Computed values

| Formula | Symmetry | Case | Method | Remark | Result | experimental value |
|---|---|---|---|---|---|---|
| TaCoCuAl | F-43m | - | DFT (r2SCAN) | - | maximum local magnetic moment 0.84 Bohr magnetons; magnetisation μ0M 0.00 T; unsigned degree of spin polarisation at EF 0.00 %; energy change from FM to the most stable non-FM ordering -28 meV per magnetic atom | - |
| RuPtAl2 | P4/mmm | - | DFT (r2SCAN) | - | crystallographic density Dx 10.68 g/cm³; E_compound − E_competing phases -22 meV/atom; cohesive energy per atom 5.80 eV atom⁻¹; electronic DOS g(EF) 0.14 per eV per atom | - |
| NdCrGeO5 | Pbam | temperature: 300 | Boltzmann equation in PET-OMat, on a structure that the potential relaxed and DFT didn't | without scattering by spins | average lattice thermal conductivity at 300 K from the Boltzmann transport equation with a machine-learned potential 7.05 W m-1 K-1; lattice thermal conductivity (LTC) along the highest-LTC direction, MLFF-based BTE, 300 K 7.19 W m-1 K-1; lowest principal lattice thermal conductivity (LTC) at 300 K from a phonon BTE calculation with a machine learning potential (MLP) 6.97 W m-1 K-1; κph anisotropy ratio (max/min, 300 K, MLFF + BTE) 1.03; average lattice thermal conductivity without isotope scattering at 300 K from the Boltzmann transport equation with a machine-learned interatomic potential 7.14 W m-1 K-1; a-axis lattice thermal conductivity at 300 K (BTE, machine-learned potential) 7.19 W m-1 K-1 | - |
| Co4Cr2O9 | Pbcn | - | DFT (r2SCAN) | - | bulk elastic modulus 264 GPa | - |
| HgZnTe2 | Ibam | - | Boltzmann equation in r2SCAN+rVV10 | - | r2SCAN BTE coherent share of κ_lat at 300 K 4.00 %; max-to-min anisotropy ratio of the phonon thermal conductivity at 300 K from r²SCAN BTE calculations 2.77; lowest directional κL at 300 K (r2SCAN, phonon BTE) 0.59 W m-1 K-1; r2SCAN BTE mode-averaged phonon linewidth normalized by frequency at 300 K 2.60 %; r²SCAN+rVV10 κl,avg at T = 300 K 1.27 W m-1 K-1 | - |
| zircon-type LuVO4 | I41/amd | - | DFT (r2SCAN) | - | bulk elastic modulus 151 GPa | bulk modulus = 147 GPa (powder, high-pressure X-ray diffraction in methanol-ethanol) |
| ThNb2WO10 | Cmm2 | carriers: holes | hybrid DFT (HSE06) | - | smallest eigenvalue of the HSE06 hole effective mass tensor 0.28 m_0; HSE06-calculated hole mass mh along the highest-mass direction 41.29 m_0; assured hole DOS mass mdh calculated with the HSE06 hybrid functional 2.57 m_0; Nv*K* for holes (HSE06) 9.1; assured HSE06 complexity factor for holes 6.1; min[E_VB1(k) − E_VB2(k)] for the top two valence bands near the VBM (HSE06) 1.54 eV | - |
| LaSiO | Cmcm | - | DFT (r2SCAN) | - | net spin moment 0.00 μ_B/atom | - |
| Ba2CuO3 | Immm | - | Boltzmann equation in the hybrid HSE06 | - | off-diagonal share of the lattice thermal conductivity at 300 K in an HSE06 BTE calculation 4.46 %; average phonon broadening relative to mode frequency at 300 K from the BTE with the HSE06 hybrid functional 3.29 % | - |
| Nb3Ag (310) surface | Pm-3n | - | r2SCAN+rVV10 | - | surface energy σ 2.55 J/m2 | - |
| Pb4Sn2VSbO13 | P21 | (011) surface | DFT (r2SCAN) | may be polar | surface energy σ 0.90 J/m2 | - |
| PaGeTe | P4/nmm | - | r2SCAN+D4 | - | bulk elastic modulus 76 GPa | - |